DFT results

compound & symmetry & case & experiment & functional & remark & result \\
\hline
Co$_2$NiPtCu$_4$ & P4mm & 1 + 1 superlattice & - & PBE & - & density of states within about 0.4 eV of the Fermi level 0.840 states/eV per atom; spin polarisation near the Fermi level -54.58 %; largest spin moment on one atom 1.705 μB \\
dhcp Al & - & - & - & MS2 & - & density of states within about 0.4 eV of the Fermi level 0.401 states/eV per atom \\
rhombohedral BiFeO3 & R3c & - & ordered moment = 4.11 μB (rhombohedrally distorted perovskite, single crystal, for Fe) & AM05 & not the ground state & density of states within about 0.4 eV of the Fermi level 0.598 states/eV per atom; spin polarisation near the Fermi level -57.10 %; largest spin moment on one atom 2.843 μB \\
ZrIr$_2$ & Fd-3m & - & - & optB88-vdW & - & density of states within about 0.4 eV of the Fermi level 0.929 states/eV per atom \\
TaSiC$_2$ & P6$_3$mc & - & - & PBEsol & - & density of states within about 0.4 eV of the Fermi level 0.336 states/eV per atom \\
TiW2VC2 & Pm & - & - & SCAN & - & density of states within about 0.4 eV of the Fermi level 0.428 states/eV per atom \\
WCrN$_2$ & P6$_3$/mmc & - & - & PBE & - & density of states within about 0.4 eV of the Fermi level 0.603 states/eV per atom \\
CoZnOSe & P3m1 & - & - & PBEsol & doubtful: the average over energy may be far from the value at the Fermi level itself, and can even change the other way & density of states within about 0.4 eV of the Fermi level 0.642 states/eV per atom \\